Simulation summary

[GGA-PBEsol] Cd4S3Se (R-3m): unit-cell parameter a = 3.854 Å, unit-cell parameter c = 37.87 Å
[PBEsol+D3] orthorhombic ordered Mg1.5Zn0.5SO (Cmmm): orientationally averaged effective hole mass (harmonic average) = 1.179 m_0
[GGA-PBEsol] GaAl3O6 (Cm), neutral Al vacancy (site 1 of 3), 30-atom cell: total magnetization of the cell = 3 μ_B, highest spin moment of any atom = 0.764 μ_B
[r²SCAN] rhombohedral ordered Sc0.75Al0.25N (R-3m), Al-site Hg, substituted fraction x = 1/4: total magnetization of the cell = 1 μ_B, highest spin moment of any atom = 0.122 μ_B
[GGA-PBE] hexagonal RhCo3 (P-6m2): volume = 11.9 Å³/atom
[GGA-PBEsol] rhombohedral SnCdTe2 (R-3m), neutral vacant Te site, 28-atom host supercell: D(E) averaged from about 0.4 eV below to about 0.4 eV above EF = 0.277 states/eV per atom
[HSE06@PBE] α-lithium nitride, (11-20) facet, film 12.6 angstroms in thickness: calculated band gap = 1.64 eV; vs lab value: bulk Li3N (P6/mmm): band gap = 2.2 eV (300 K)
[GGA-PBE] tetragonal KIr4O8 (I4/m), neutral B at an interstitial site, 26-atom host supercell: largest atomic shift in the host crystal = 1.552 Å
[r2SCAN+rVV10] rhombohedral FeAlO3 (R32): highest spin moment of any atom = 3.780 μ_B
[r²SCAN] monoclinic ordered RuGe0.5Si0.5 (P21), (001) facet, film 4.8 angstroms in thickness (remark: doubtful: it includes the strain energy of another functional's geometry): γ_surf = 2.19 J m⁻²
[DFT-LDA] trigonal Hg3Zn3S4Se2 (P3m1), Se-site Br (next to 4 Hg), substituted fraction x = 1/6 (remark: doubtful: it includes the strain energy of another functional's geometry): substitutional energy = -0.04 eV
[GGA-PBE] tetragonal YNi2B2C (yttrium nickel borocarbide) (I4/mmm), (100) facet, film 7.1 angstroms in thickness: E_vac − EF = 4.09 eV
[PET-OMat-S (machine-learned potential)] rhombohedral ordered Sn0.2Ge0.2Si0.6 (R3m), Si-site Al (site 2 of 6), substituted fraction x = 1/18: substitutional energy = 0.13 eV
[PET-MAD-S 1.6 (machine-learned potential)] monoclinic Ca2WN2 (C2/m), (010) facet, film 7.8 angstroms in thickness: γ_surf = 1.00 J m⁻²
[r2SCAN+rVV10] rhombohedral ordered InP0.4As0.2Sb0.4 (R3m), (11-20) facet, film 8.7 angstroms in thickness: VBM depth below vacuum = 5.09 eV
[GGA-PBE] rhombohedral ordered PbS0.75Se0.25 (R-3m), (10-10) facet, film 4.9 angstroms in thickness: γ_surf = 0.23 J m⁻²
[PET-OMAD-S+D3(BJ) (machine-learned potential)] monoclinic Cd5HgS3Te3 (Pm): isotropic shear modulus μ (Hill approximation) = 14.15 GPa, E_Hill = 38.97 GPa, Poisson's ratio (Voigt–Reuss–Hill average) = 0.377, polycrystalline P-wave velocity = 3.425 km/s, aggregate shear-wave velocity VS = 1.523 km/s, elastic-constant Debye temperature TD = 168.2 K
[GGA-PBEsol] LaAlGe (I41md): D(E) averaged from about 0.4 eV below to about 0.4 eV above EF = 0.310 states/eV per atom
[PBE+D3(BJ)] trigonal ordered ZrS1.5Te0.5 (P3m1), neutral vacant Te site, 24-atom host supercell: D(E) averaged from about 0.4 eV below to about 0.4 eV above EF = 0.493 states/eV per atom
[SCAN] rock-salt titanium carbide (Fm-3m), (001) facet, film 12.9 angstroms in thickness: E_vac − EF = 4.58 eV; vs lab value: work function = 3.8 eV ((001) face, experiment quoted from Oshima et al.)
[GGA-PBE] hexagonal zinc telluride (P63mc), neutral vacant Te site, Zn-rich chemical potentials, 36 atoms per supercell, biaxial ε∥ = +1% in (0001): defect formation enthalpy ΔHf = 2.03 eV
[GGA-PBE] trigonal ordered Mg0.5Zn0.5Se (P3m1): CBM effective mass = 0.13 m_0
[GGA-PBE] orthorhombic ZnSn2O5 (Cmcm), (001) facet, film 10.3 angstroms in thickness (remark: doubtful: it includes the strain energy of another functional's geometry): γ_surf = 1.45 J m⁻²
[r²SCAN] beta-cesium chromium trichloride, (100) facet, film 18.6 angstroms in thickness (remark: not the ground state): net magnetic moment μ = 0.80 μB per atom
[r2SCAN+rVV10] 3R-molybdenum diselenide, neutral vacant Se site (site 1 of 2), 36-atom simulation cell, Se-rich chemical potentials (remark: doubtful: it includes the strain energy of another functional's geometry): defect formation enthalpy ΔHf = 3.27 eV
[WC] CuNi2I6 (C2/m), sheet, 1 layer (remark: not the ground state): calculated band gap = 0.00 eV
[GGA-PBEsol] Zr2InC MAX phase, neutral B at an interstitial site, 32-atom host supercell: D(E) averaged from about 0.4 eV below to about 0.4 eV above EF = 0.341 states/eV per atom
[GGA-PBE] CdZnTe2 (P-4m2), under -2% of biaxial strain in the (001) plane: unit-cell parameter a = 4.419 Å, unit-cell parameter c = 6.592 Å
[HSE] rhombohedral Zn3InGaO6 (R3m), In-site Cd, substituted fraction x = 1/4 (remark: doubtful): total magnetization of the cell = 1 μ_B
[PBE0@PBE] Ga2PAs (P3m1), (11-20) surface, 5.9 Å film: calculated band gap = 2.22 eV; vs lab value: bulk Ga2PAs (alloy, F-43m): band gap = 2.0 eV (300 K)
[HSE06@PBE] Cd2SSe (R3m), (11-20) surface, 6.3 Å film: E_vac − E_CBM = 3.87 eV
[r²SCAN] costibite CoSbS (Pmn21), (100) surface, 3.6 Å film: VBM depth below vacuum = 4.94 eV